MACE-MPA-0 (machine-learned potential) gives R8 Si in R3̄ (remark: doubtful: this method may have relaxed the cell to another structure than the given one) a V/N of 18 Å³/atom. As measured, Si (Fd-3m) has a volume of 20.02 Å³/atom (diffraction).
DFT-PBEsol gives trigonal Re₇Mo₃ in P3m1 (at p = 10 GPa) a V/N of 14 Å³/atom.
DFT-r2SCAN gives rock-salt NaI (at p = 1.5 GPa) a V/N of 31 Å³/atom. Experiment gives NaI (Fm-3m) at ambient pressure a volume of 33.90 Å³/atom (diffraction).
DFT-PBE predicts that cubic SrBa₃O₄ in Pm3̄m (+3% axial strain in the [001] direction) has a V/N of 21 Å³/atom.
PBE+D3(BJ) gives tetragonal CaSe₂ in I4/mmm a V/N of 25 Å³/atom.
PET-MAD-S 1.6 (machine-learned potential) gives cubic SrBa₂SO₆ in Fm3̄m a V/N of 14 Å³/atom.
DFT-PBE gives orthorhombic NbTaN₂ in Imm2 (Imm2-ordered, unlike-pair fraction 75%) a V/N of 11 Å³/atom.
DFT-PBE predicts that rhombohedral MoTiLi₂O₆ in R3 (-3% isotropic strain within the (112̄0) plane) has a V/N of 10 Å³/atom.